Computed values

Q: What does r²SCAN give for AuSnSb (R3)?
A: The density of states within about 0.4 eV of the Fermi energy is 0.436 states/eV per atom.

Q: What does HLE17 give for Hf3Zr3CN3 (P1)?
A: The density of states within about 0.4 eV of the Fermi energy is 0.587 states/eV per atom.

Task: estimate the r²SCAN result for HfTi3Mo4C8 (P-1).
Answer: density of states within about 0.4 eV of the Fermi energy 0.312 states/eV per atom

Task: estimate the HSE result for Au_Zn in ZrZnInAl (Pmmm) (1 in 8).
Answer: density of states within about 0.4 eV of the Fermi energy 0.233 states/eV per atom

Q: What does LAK give for Vac_La^{0} (next to 16 Al) in La2AgAl7 (P4mm) (40-atom cell)?
A: The density of states within about 0.4 eV of the Fermi energy is 0.291 states/eV per atom.

Q: What does GGA-PBEsol give for Vac_N^{0} (site 3 of 3) in Hf5TiN5 (C2/m) (33-atom cell)?
A: The density of states within about 0.4 eV of the Fermi energy is 0.419 states/eV per atom.

Q: What does GGA-PBEsol give for beta-CeZnPO?
A: The density of states within about 0.4 eV of the Fermi energy is 1.549 states/eV per atom, the electron spin polarization in an energy window around EF is 71.35 % and the maximum local spin moment is 0.753 μ_B.

Task: estimate the MS-B86bl result for D022 VAl3.
Answer: density of states within about 0.4 eV of the Fermi energy 0.258 states/eV per atom

Task: estimate the r²SCAN+rVV10 result for Sc9Ni3PtAu5 (Cm) (far pair).
Answer: density of states within about 0.4 eV of the Fermi energy 0.647 states/eV per atom and pair interaction energy (negative = attractive) -0.133 eV

Task: estimate the GGA-PBEsol result for Ti3Bi (C2/c).
Answer: density of states within about 0.4 eV of the Fermi energy 1.067 states/eV per atom

Task: estimate the optB86b-vdW result for H_i^{0} in Hf2Zr2TaS10 (P-3m1) (45-atom cell).
Answer: density of states within about 0.4 eV of the Fermi energy 0.301 states/eV per atom

Q: What does OFR2 give for Zr_Yb in YbPdPb (P-62m) (1 in 9) (remark: doubtful)?
A: The density of states within about 0.4 eV of the Fermi energy is 0.469 states/eV per atom.

Task: estimate the HLE17 result for Sc_Ta (site 1 of 2) in ordered Ta0.75Nb0.25W (Pmmm) (16.7% Sc).
Answer: density of states within about 0.4 eV of the Fermi energy 0.915 states/eV per atom

Q: What does GGA-PBEsol give for Na19Li12Mg (Fm-3m)?
A: The density of states within about 0.4 eV of the Fermi energy is 0.501 states/eV per atom.

Task: estimate the HISS result for Ba7Ca (Fm-3m).
Answer: density of states within about 0.4 eV of the Fermi energy 1.403 states/eV per atom

Q: What does r²SCAN give for Mo5Si3 (C2/c)?
A: The density of states within about 0.4 eV of the Fermi energy is 0.635 states/eV per atom.

Task: estimate the GGA-PBEsol result for Sb_Sn (site 1 of 4) in Si3GeSn2 (P3m1) (1 in 12).
Answer: density of states within about 0.4 eV of the Fermi energy 0.216 states/eV per atom

Q: What does r²SCAN+D3(BJ)-ATM give for Sr_Ba in BaAu4Bi (F-43m) (12.5% Sr)?
A: The density of states within about 0.4 eV of the Fermi energy is 0.284 states/eV per atom.

Q: What does BLYP give for Zr2Pd4ZnAl (P-3m1)?
A: The density of states within about 0.4 eV of the Fermi energy is 0.609 states/eV per atom.

Q: What does r²SCAN+SOC give for In_Mg in MgLa2Ir3Ge4 (P-4m2) (1 in 4)?
A: The density of states within about 0.4 eV of the Fermi energy is 0.538 states/eV per atom.

Task: estimate the GAM result for a neutral Cu vacancy (13-fold site) in Au4Cu3 (I4/mmm) (35-atom cell).
Answer: density of states within about 0.4 eV of the Fermi energy 0.289 states/eV per atom

Q: What does AM05 give for Fe2AlB2 (Cmmm)?
A: The density of states within about 0.4 eV of the Fermi energy is 0.541 states/eV per atom, the electron spin polarization in an energy window around EF is -7.32 % and the maximum local spin moment is 1.159 μ_B.
Measurements on it find an ordered moment of 1.3 μB (for Fe, at 8 K, by neutron diffraction, on a powder).

Task: estimate the rev-vdW-DF2 result for Au_Ag (site 1 of 4) in Ag5Al7 (Pm) (1 in 10) (remark: doubtful).
Answer: density of states within about 0.4 eV of the Fermi energy 0.277 states/eV per atom

Task: estimate the r²SCAN result for BaMg2AuAg (I4mm).
Answer: density of states within about 0.4 eV of the Fermi energy 0.496 states/eV per atom

Q: What does HSE give for Ge_Ru in RuB2 (Pmmn) (1 in 8)?
A: The density of states within about 0.4 eV of the Fermi energy is 0.189 states/eV per atom.

Task: estimate the DFT-LDA result for Mo4Co3 (P6/mmm).
Answer: density of states within about 0.4 eV of the Fermi energy 1.068 states/eV per atom, arithmetic mean of the Voigt and Reuss shear moduli 131.5 GPa, E_Hill 345.6 GPa, C11 487.7 GPa, C12 266.1 GPa and C13 161.8 GPa

Task: estimate the GGA-PBEsol result for P_Sc^{0} (15-fold site) in Sc2Ni12P7 (P-6) (42-atom cell).
Answer: density of states within about 0.4 eV of the Fermi energy 0.514 states/eV per atom

Q: What does GAM give for Ti_Ni^{0} in TiNiZnIn (F-43m) (32-atom cell)?
A: The density of states within about 0.4 eV of the Fermi energy is 0.605 states/eV per atom.

Task: estimate the HSE result for Pt4Pd3Al (I4/mmm).
Answer: density of states within about 0.4 eV of the Fermi energy 0.726 states/eV per atom

Q: What does GGA-PBEsol give for Vac_Co^{0} (12-fold site) in MnCo2Ga4 (P4/mmm) (28-atom cell)?
A: The density of states within about 0.4 eV of the Fermi energy is 0.600 states/eV per atom, the electron spin polarization in an energy window around EF is 0.65 %, the net magnetic moment of the simulation cell (spin only) is 0.802 μ_B and the maximum local spin moment is 2.162 μ_B.

Q: What does GGA-PBEsol give for Sc3PdPt2Sn3 (P-62m)?
A: The density of states within about 0.4 eV of the Fermi energy is 0.379 states/eV per atom.

Task: estimate the r²SCAN result for Co3Pd (P-6m2).
Answer: density of states within about 0.4 eV of the Fermi energy 0.784 states/eV per atom, electron spin polarization in an energy window around EF -66.61 % and maximum local spin moment 1.934 μ_B